{"formula": "C3H3IO2", "sg": "Cmce", "xc": "r2SCAN+D3(BJ)", "volume [Å³/atom]": 13.3, "measured": "volume 13.97 Å³/atom (213 K, diffraction)"}
{"formula": "LiNbO3-type ZnPbO3", "xc": "GGA-PBEsol", "volume [Å³/atom]": 12.2}
{"formula": "C4S6", "sg": "P21/c", "case": "-1% (010) biaxial strain", "xc": "HSE06+D3", "volume [Å³/atom]": 20.4, "measured": "unstrained C4S6 (P21/c): volume 19.62 Å³/atom (293 K, diffraction)"}
{"formula": "InAl5As5Sb", "sg": "Cm", "xc": "PET-OMat-S (machine-learned potential)", "volume [Å³/atom]": 25.5}
{"formula": "CdGa2SiAs4", "sg": "I-42m", "xc": "r²SCAN", "volume [Å³/atom]": 23.4}
{"formula": "Lu4SiSe3", "sg": "I4/mmm", "xc": "GGA-PBEsol", "volume [Å³/atom]": 21.7}
{"formula": "Ag9Au", "sg": "Pmmm", "xc": "HSE", "volume [Å³/atom]": 17.7}
{"formula": "P4SeO7", "sg": "P-1", "case": "at a pressure of 4 GPa", "xc": "PET-OMAD-S+D3(BJ) (machine-learned potential)", "volume [Å³/atom]": 12.6}
{"formula": "CoNi5", "sg": "P2/m", "case": "+1% biaxial strain in the (100) plane", "xc": "SevenNet-l3i5 (machine-learned potential)", "volume [Å³/atom]": 10.9}
{"formula": "C29H23OP", "sg": "Cc", "case": "at a pressure of 0.5 GPa", "xc": "r2SCAN+D3(BJ)", "volume [Å³/atom]": 9.5, "measured": "C29H23OP (Cc) at ambient pressure: volume 10.57 Å³/atom (273 K, diffraction)"}
{"formula": "MgIr2Ga2", "sg": "P4/mbm", "case": "at 3 GPa", "xc": "MACE-MPA-0 (machine-learned potential)", "volume [Å³/atom]": 15.2}
{"formula": "CdPb4S5", "sg": "I4/mmm", "case": "-2% uniaxial strain along [100]", "xc": "PET-OMAD-S (machine-learned potential)", "volume [Å³/atom]": 24.6}
{"formula": "PtBiSn6", "sg": "R-3", "xc": "GGA-PBEsol", "volume [Å³/atom]": 26.6}
{"formula": "Zr2TiPd2Si3", "sg": "Cmc21", "xc": "HSE", "volume [Å³/atom]": 16.1}
{"formula": "InGaAlTe3", "sg": "Cm", "case": "+2.4% (001) biaxial strain", "xc": "HSE06+D3", "volume [Å³/atom]": 34.3}
{"formula": "CsHTe", "sg": "P21/m", "xc": "HSE", "volume [Å³/atom]": 41.2}